First-principles data

DFT (LDA) predicts that InRh$_{5}$V$_{6}$O$_{24}$ [No. 12] has a volume per atom of 11.8 Å³/atom.
r2SCAN+rVV10 gives Ni6InTe2 [I4mm] a volume per atom of 14.9 Å³/atom.
DFT-PBE predicts that Y$_{3}$Pb [No. 221] has a volume per atom of 29.3 Å³/atom.
DFT-r2SCAN predicts that LuIrIn [No. 189] has a volume per atom of 20.4 Å³/atom.
DFT-r2SCAN gives ordered Ga$_{1.5}$Al$_{0.5}$O$_{3}$ [No. 146] a volume per atom of 9.4 Å³/atom.
DFT-r2SCAN predicts that BaCuB$_{2}$O$_{5}$ [No. 5] has a volume per atom of 13.2 Å³/atom. As measured, BaCuB2O5 (C2) has a volume of 13.04 Å³/atom (diffraction).
DFT-r2SCAN gives Y$_{3}$Pd$_{4}$ [No. 148] a volume per atom of 20.6 Å³/atom.
DFT-r2SCAN gives KIrB [No. 194] a volume per atom of 19.1 Å³/atom.
DFT-r2SCAN gives ThAu$_{2}$Hg [No. 63] a volume per atom of 22.5 Å³/atom.
r2SCAN+U predicts that Ca2Ni2O5 [C2] has a volume per atom of 13.9 Å³/atom.
DFT-r2SCAN gives Lu5Ni2Sn [I4/mcm] a volume per atom of 22.6 Å³/atom.
r2SCAN+rVV10 gives NiSn$_{2}$ [No. 225] a volume per atom of 19.8 Å³/atom.
r2SCAN+rVV10 predicts that Sc$_{2}$Rh$_{3}$Bi [No. 123] has a volume per atom of 17.4 Å³/atom.
DFT-r2SCAN gives TiSnO$_{4}$ [No. 109] a volume per atom of 11.3 Å³/atom.
DFT-r2SCAN predicts that PbMo6S8 [R-3] has a volume per atom of 19.2 Å³/atom. In the lab, it shows a volume of 18.63 Å³/atom (diffraction).
r2SCAN+rVV10 gives marcasite-type OsAs$_{2}$ a volume per atom of 16.9 Å³/atom. Experimentally, it has a volume of 16.82 Å³/atom (diffraction).
DFT-r2SCAN gives RhIr4CuIn2B2 [P4/mbm] a volume per atom of 13.3 Å³/atom.
DFT-r2SCAN predicts that Pd$_{3}$PtSe [No. 63] has a volume per atom of 17.5 Å³/atom.
DFT-r2SCAN gives fluorite CaF$_{2}$ a volume per atom of 13.4 Å³/atom. Measurements on CaF2 (Fm-3m) find a volume of 13.59 Å³/atom (diffraction).
DFT-r2SCAN predicts that Tm$_{5}$Pd$_{2}$Bi [No. 140] has a volume per atom of 24.8 Å³/atom.
DFT-r2SCAN predicts that NiCuZn [No. 10] has a volume per atom of 11.6 Å³/atom.
r2SCAN+rVV10 predicts that BaPtAu [P63/mmc] has a volume per atom of 26.5 Å³/atom.
DFT-r2SCAN gives Rb$_{2}$B$_{2}$As$_{2}$O$_{7}$ [No. 166] a volume per atom of 13.9 Å³/atom.
r2SCAN+rVV10 predicts that Li$_{2}$GeS$_{3}$ [No. 36] has a volume per atom of 20.1 Å³/atom.